Within LAK, rock-salt SrS (Fm-3m) (+3% uniaxial strain along [001], other dimensions held) is found to have a calculated energy gap of 3.17 eV. Measurements on unstrained SrS (Fm-3m) find a band gap of 4.1 eV.
Within GGA-PBEsol, Ba2SrTi3O9 (Cmmm, No. 65) is found to have a calculated energy gap of 1.79 eV.